When K2BaCdP2 (Pmc21) is calculated with r²SCAN+rVV10, the volume is 28 Å³/atom.

When Fe6NiIr (P4/mmm) is calculated with DFT (r2SCAN), the volume is 12 Å³/atom.

When LaMgSi2 (I41/amd) is calculated with DFT (r2SCAN), the volume is 22 Å³/atom.

We ran DFT (r2SCAN) on LaZrCu10 (Pmmm) and found that its volume is 15 Å³/atom.

When Ra2ThTiO6 (Fm-3m) is calculated with DFT (r2SCAN), the volume is 16 Å³/atom.

We ran r²SCAN+U on perovskite holmium manganite and found that its volume is 11 Å³/atom. Measurements on HoMnO3 (P63cm) find a volume of 12.43 Å³/atom (diffraction).

When BaAuIn2Si (I4mm) is calculated with DFT (r2SCAN), the volume is 25 Å³/atom.

We ran DFT (r2SCAN) on Ni2Cu7 (P-31m) and found that its volume is 11 Å³/atom.

We ran DFT (r2SCAN) on Na4AgCl5 (Immm) and found that its volume is 22 Å³/atom.

We ran DFT (r2SCAN) on CaAgF6 (C2/m) and found that its volume is 13 Å³/atom.

When skutterudite LaOs4P12 is calculated with DFT (r2SCAN), the volume is 16 Å³/atom.

We ran DFT (r2SCAN) on MnFe4B2P (I4/mcm) and found that its volume is 10 Å³/atom.

We ran DFT (r2SCAN) on V14WFe (Cmmm) and found that its volume is 13 Å³/atom.

We ran r²SCAN+rVV10 on RbTlGeOS2 (C2/m) and found that its volume is 26 Å³/atom.

When CuZn6Al2 (C2/m) is calculated with DFT (r2SCAN), the volume is 15 Å³/atom.

We ran DFT (r2SCAN) on NdAuGe (P63mc) and found that its volume is 23 Å³/atom.